First-principles data

yavapaiite-type BaMo(PO4)2
functional: r2SCAN+U
highest magnetic moment on any atom: 1.10 μB
saturation magnetization: 0.00 T
ferromagnetic stabilization energy relative to the lowest competing magnetic order: -7 meV per magnetic atom
expt.: ordered moment 1.42 μB (monoclinic yavapaiite-type, for Mo, 1.5 K, neutron powder diffraction)

CrHf2N4 (R3m)
functional: r2SCAN
remark: the magnetic order is undecided
highest magnetic moment on any atom: 1.72 μB
saturation magnetization: 0.26 T
absolute spin polarisation at the Fermi level: 58 %
ferromagnetic stabilization energy relative to the lowest competing magnetic order: 0.0 meV per magnetic atom

Cu3Nb4O14 (P21/c)
functional: r2SCAN
remark: the magnetic order is undecided
highest magnetic moment on any atom: 0.98 μB
saturation magnetization: 0.05 T
absolute spin polarisation at the Fermi level: 100 %
ferromagnetic stabilization energy relative to the lowest competing magnetic order: -0.7 meV per magnetic atom

MnAlSi62 (R3m)
functional: r2SCAN
highest magnetic moment on any atom: 3.18 μB
saturation magnetization: 0.00 T
ferromagnetic stabilization energy relative to the lowest competing magnetic order: -34 meV per magnetic atom

V3Ni10Si (C2/m)
functional: r2SCANh
remark: the magnetic order is undecided
highest magnetic moment on any atom: 1.06 μB
saturation magnetization: 0.08 T

V3Se3I (P3m1)
functional: r2SCAN+D4
remark: the magnetic order is undecided
highest magnetic moment on any atom: 2.40 μB
saturation magnetization: 0.00 T

V6GeSi (Pm-3)
functional: r2SCAN
remark: the magnetic order is undecided
highest magnetic moment on any atom: 0.16 μB
saturation magnetization: 0.15 T
absolute spin polarisation at the Fermi level: 43 %
ferromagnetic stabilization energy relative to the lowest competing magnetic order: 4 meV per magnetic atom

KSr7Ir4Ta4O24 (R3)
functional: r2SCAN
remark: the magnetic order is undecided
highest magnetic moment on any atom: 0.12 μB
saturation magnetization: 0.02 T
absolute spin polarisation at the Fermi level: 60 %
ferromagnetic stabilization energy relative to the lowest competing magnetic order: 3 meV per magnetic atom

Co2GaAl (Fm-3m)
functional: r2SCAN
highest magnetic moment on any atom: 0.71 μB
saturation magnetization: 0.00 T
absolute spin polarisation at the Fermi level: 0.00 %
ferromagnetic stabilization energy relative to the lowest competing magnetic order: -33 meV per magnetic atom

LiMg2AlV4O8 (C222)
functional: r2SCAN+U
highest magnetic moment on any atom: 2.18 μB
saturation magnetization: 0.00 T
ferromagnetic stabilization energy relative to the lowest competing magnetic order: -252.2 meV per magnetic atom

Sc3Ti2Si3 (P63/mcm)
functional: r2SCAN
remark: the magnetic order is undecided
highest magnetic moment on any atom: 0.67 μB
saturation magnetization: 0.17 T
absolute spin polarisation at the Fermi level: 14 %
ferromagnetic stabilization energy relative to the lowest competing magnetic order: 0.0 meV per magnetic atom

KTi4GeO2Te2 (P4mm)
functional: r2SCAN
highest magnetic moment on any atom: 0.63 μB
saturation magnetization: 0.04 T
absolute spin polarisation at the Fermi level: 19 %
ferromagnetic stabilization energy relative to the lowest competing magnetic order: -35 meV per magnetic atom